Computed values

Compound & Symmetry & System & expt. & Theory & Remark & Result \\
\hline
T′-PdLa$_{2}$O$_{4}$ & I4/mmm, No. 139 & - & - & DFT (LDA) & - & computed band gap 0.00 eV \\
alpha-PbO2-type titania & - & -1% strain applied along the [001] axis & unstrained TiO2 (P42/mnm): volume = 10.38 Å³/atom (diffraction) & DFT (LDA) & - & volume 9.9 Å³/atom \\
strontium zirconium selenide & P6$_{3}$/mmc, No. 194 & at 1 GPa & - & DFT (r2SCAN) & doubtful & density of states within about 0.2 eV of the Fermi level 0.115 states/eV per atom \\
ordered Si$_{0.5}$Ge$_{0.5}$ & Cm, No. 8 & +2.4% strain applied along the [010] axis & - & Tersoff (force field) & - & energy relative to the unstrained cell 5.496 meV/atom; uniaxial stress, positive in tension 3.453 GPa \\